DFT results

When vacancy-ordered double perovskite rubidium hexachlorostannate is calculated with r2SCAN0, the calculated minimum direct band gap is 4.866 eV. Experimentally, Rb2SnCl6 (Fm-3m) has an optical gap of 4.42 eV (powder, diffuse reflectance).
When MnSiO3 (R-3) (on the lattice of MnGeO3) is calculated with r2SCAN, the calculated minimum direct band gap is 3.279 eV.
When CaCO₃ (calcium carbonate) (Pnma) is calculated with HSE06@PBE, the calculated minimum direct band gap is 7.025 eV.
When rutile (titania) (+3% [001]/[100] shear strain) is calculated with PBEsol, the calculated minimum direct band gap is 1.820 eV. Experiment gives unstrained TiO2 (rutile, P42/mnm) a smallest direct gap of 3.2 eV.
When alpha-HScO₂ is calculated with PBE, the calculated minimum direct band gap is 4.749 eV.
When GaBNP (P3m1) (at 5 GPa) is calculated with GW (G₀W₀@PBE), the calculated minimum direct band gap is 1.480 eV.
We ran PBE0@PBE on Ge3Si13 (Cm) (+2% uniaxial strain along [100]) and found that its calculated minimum direct band gap is 1.749 eV.
When Sn₅MgO₆ (Cm) (+2.4% uniaxial deformation along [010]) is calculated with PBEsol, the calculated minimum direct band gap is 1.669 eV.
When B1 lead(II) sulfide is calculated with HSE06@PBE, the calculated minimum direct band gap is 0.857 eV. Measurements on PbS (Fm-3m) find a smallest direct gap of 0.41 eV (rocksalt, 300 K, direct).
When La3NbO7 (Cmcm) is calculated with HSE06@PBE, the calculated minimum direct band gap is 4.842 eV.
When ordered Ga₀.₇₅Al₀.₂₅As₀.₅Sb₀.₅ (Cm) is calculated with r2SCAN, the calculated minimum direct band gap is 0.579 eV.
When rock salt lead(II) telluride (Fm-3m) is calculated with GW (G₀W₀@PBE), the calculated minimum direct band gap is 1.138 eV. In the lab, it shows a smallest direct gap of 0.32 eV (rocksalt, 300 K, direct).
When Zn4HfSiO8 (I-4) is calculated with PBEsol, the calculated minimum direct band gap is 2.455 eV.
When AgLi₅Cl₆ (C2/m) is calculated with PBE, the calculated minimum direct band gap is 3.809 eV.
When WMoS2Se2 (P3m1) is calculated with PBE+D3(BJ), the calculated minimum direct band gap is 1.447 eV. As measured, WMoS2Se2 (alloy, P63/mmc) has an optical gap of 1.74 eV (nanostructure, UV-Vis absorbance).
We ran HSE06 on AlN (F-43m) and found that its calculated minimum direct band gap is 5.673 eV. In experiments on AlN (F-43m), the smallest direct gap is 5.93 eV (film, spectroscopic ellipsometry).